Computed values

monoclinic MgPbHg2S4 (space group Cm) (on the lattice of MgCdHg2S4) was studied in PBEsol, where its average distance from each atom to its closest neighbor equals 2.471 Å and its mean distance d_avg of the 4 nearest atoms from the Pb site equals 2.758 Å. Within PET-MAD-S 1.6+D3(BJ) (machine-learned potential), tetragonal silver indium ditelluride (space group I-42m) is found to have a volume per atom of 32.6 Å³/atom. In experiments on AgInTe2 (I-42d), the volume is 33.02 Å³/atom (diffraction). Within HSE06, InGa4Sb5 (space group R3m) (at 1.5 GPa) is found to have a theoretical smallest direct gap of 0.583 eV. Within PBEsol, GeSiN2O (space group Cm) (+1.5% biaxial strain in the (001) plane, other dimensions held) is found to have a theoretical VBM–CBM gap of 3.48 eV. cubic RbSrIrH6 (space group F-43m) (on the lattice of CsSrIrH6) was studied in r2SCAN, where its lowest zone-center optical phonon frequency (negative if imaginary) equals 71.99 cm⁻¹, its average ε_∞ equals 3.166, its direction-averaged n(0) equals 1.779 and its birefringence (n_e − n_o) equals 0.000. Within SCAN+rVV10, monoclinic AlB2N3 (space group Cm) (-1% uniaxial strain along [100]) is found to have a strain energy of 0.814 meV atom⁻¹ and an applied uniaxial stress (σ > 0 for tension) of -2.630 GPa. IrB2 (space group Pmmn) was studied in rMS-RPBEl, where its density of states N(E) averaged over approximately E_F ± 0.2 eV equals 0.268 states/eV per atom. monoclinic CuAgAl2Br8 (space group C2) was studied in PBEsol (remark: doubtful: it relaxed to a cell whose proportions differ from the given one's by over 8%), where its electron effective mass m* equals 0.34 m_e. Within PBEsol, monoclinic YRhNi2 (space group C2/m) is found to have a density of states N(E) averaged over approximately E_F ± 0.4 eV of 1.133 states/eV per atom, a spin polarization ratio near the Fermi energy of -18.87 %, a highest Γ-point phonon frequency of the simulation cell of 237.0 cm⁻¹ and a maximum local spin moment of 0.302 μ_B. tetragonal lead(II) titanate (space group P4mm) (+2% uniaxial strain along [100]) was studied in HSE06, where its theoretical VBM–CBM gap equals 3.01 eV. orthorhombic TiWB2 (space group Amm2) was studied in vdW-DF-cx, where its ΔE_f equals -0.83 eV/atom. Nb2V3Fe (space group R-3m) (-3% biaxial strain in the (0001) plane) was studied in PBEsol, where its density of states N(E) averaged over approximately E_F ± 0.2 eV equals 0.966 states/eV per atom, its strain energy equals 23.30 meV atom⁻¹ and its average in-plane stress (tensile positive) equals -8.891 GPa.